DFT (r2SCAN) gives löllingite (FeAs₂) an enthalpy of formation of -0.14 eV/atom. Experimentally, FeAs2 (Pnnm) has a formation enthalpy of -86 kJ/mol, or -0.2971 eV/atom (powder, high-temperature calorimetry by Stolyarova).

HSE03+SOC gives orthorhombic W₅Sc in Cmmm a calculated bandgap energy of 0.00 eV.

r2SCAN+SOC predicts that trigonal CSi₃Ge₄ in P3m1 has a calculated bandgap energy of 0.00 eV.

MS0 gives orthorhombic Zn₂La₂Ba in Cmmm an average volume per atom of 33.0 Å3/atom.

hybrid DFT (HSE06) gives orthorhombic Ru₃WN₄ in Cmm2 an enthalpy of formation of 0.43 eV/atom.

DFT (r2SCAN) gives tetragonal Fe₂SiGe in P4/mmm an average volume per atom of 10.9 Å3/atom.

DFT (r2SCAN) gives cubic HfSi in Fm-3m an average DOS within approximately ±0.2 eV of the Fermi level of 0.240 states/eV per atom, a mean magnitude of the group velocity on the Fermi surface of 4.807 10⁵ m/s, a direction-averaged ωp of 2.651 eV and a ⟨ρλ⟩ (orientational average) of 36.64 10⁻¹⁶ Ω m².

Stillinger-Weber (force field) gives orthorhombic Zn₂Cd₂STe₃ in Pmm2 an incompressibility of 52 GPa.

hybrid DFT (HSE06) predicts that tetragonal Ga₂Mn₂Y in I4/mmm (remark: not the ground state) has a frequency of the lowest Γ-point optical mode (negative values denote imaginary frequencies) of 116.0 cm-1.

OFR2 gives orthorhombic Pd₃Ru₃Ge₂Si in Amm2 an average volume per atom of 14.3 Å3/atom.

DFT (LDA) predicts that rhombohedral HfZnS₃ in R-3c has an isotropic aggregate VS of 2.521 km s⁻¹ and a ΘD (elastic) of 312.7 K.

DFT (LDA) predicts that Na3N in Pm-3m has an average DOS within approximately ±0.2 eV of the Fermi level of 0.661 states/eV per atom and a mean magnitude of the group velocity on the Fermi surface of 1.297 10⁵ m/s.

hybrid DFT (HSE06) predicts that Cs2NaAsBr6 in Fm-3m has a calculated bandgap energy of 3.21 eV.

r2SCAN+rVV10 gives monoclinic SnF₂ in C2/m a frequency of the lowest Γ-point optical mode (negative values denote imaginary frequencies) of -168.1 cm-1.

TM gives tetragonal Zn₂SiO₄ in I-42m (pressurized to 6 GPa) an average volume per atom of 11.7 Å3/atom. Experiment gives Zn2SiO4 (R-3) at ambient pressure a volume of 12.46 Å³/atom (diffraction).

DFT (r2SCAN) gives tetragonal In₆Ir in P4/mmm (remark: without LO-TO splitting) a top zone-centre optical mode of 158 cm-1.